{"compound": "WSSe", "space_group": "R3m", "method": "GW (G₀W₀@PBE)", "theoretical smallest direct gap [eV]": 2.244, "observed": "WSSe (alloy, P63/mmc): optical gap = 1.77 eV (1 layer, micro-photoluminescence peak)"}
{"compound": "PbCdI4", "space_group": "R-3m", "method": "PBE+D3(BJ)", "enthalpy of formation [eV/atom]": -0.89}
{"compound": "ordered AlP0.25As0.75", "space_group": "R3m", "method": "PBEsol", "theoretical bandgap [eV]": 1.27}
{"compound": "SnP", "space_group": "F-43m", "method": "LDA", "average volume per atom [Å^3/atom]": 27.9}
{"compound": "Mn6MgInC2", "space_group": "Fm-3m", "system": "spins alternating (111) planes", "method": "LDA", "theoretical bandgap [eV]": 0.00}
{"compound": "MgCdZnO3", "space_group": "P-3m1", "system": "(11-20) in-plane biaxial strain of +2%", "method": "HSE06", "theoretical smallest direct gap [eV]": 2.368}
{"compound": "TaRu", "space_group": "P4/mmm", "system": "under 3 GPa", "method": "optB88-vdW", "average volume per atom [Å^3/atom]": 15.8, "observed": "TaRu (P4/mmm) at ambient pressure: volume = 15.79 Å³/atom (diffraction)"}
{"compound": "LuAl3O6", "space_group": "R3", "system": "ε_[1-100] = -1.6%, uniaxial", "method": "PBE", "electron band mass [m0]": 0.38}
{"compound": "InAuO", "space_group": "Cmme", "method": "BLYP", "enthalpy of formation [eV/atom]": -0.45}
{"compound": "anatase-type SnO2", "system": "ε_[110] = -1%, uniaxial", "method": "PBEsol", "εs": 9.5, "observed": "unstrained SnO2 (P42/mnm): static permittivity = 9 (ceramic)"}
{"compound": "beta-GaN", "method": "rev-vdW-DF2", "theoretical smallest direct gap [eV]": 1.610, "observed": "band gap = 3.3 eV (cubic)"}
{"compound": "SbB5P6", "space_group": "Amm2", "method": "r2SCAN+D3(BJ)", "electronic DOS in a window of about ±0.4 eV centered on the Fermi energy [states/eV per atom]": 0.266}
{"compound": "MgAl2O4", "space_group": "Cmcm", "method": "HSE06@PBE", "theoretical smallest direct gap [eV]": 7.098}
{"compound": "CO2", "space_group": "Ima2", "method": "PBE+D3", "theoretical smallest direct gap [eV]": 7.218}
{"compound": "Be12V", "space_group": "I4/mmm", "method": "revTPSS", "theoretical bandgap [eV]": 0.00, "observed": "band gap = 0 eV (a metal, no gap)"}
{"compound": "θ-Ni2Si", "system": "under 5 GPa", "method": "PBEsol", "average volume per atom [Å^3/atom]": 10.4, "observed": "Ni2Si (P63/mmc) at ambient pressure: volume = 10.51 Å³/atom (diffraction)"}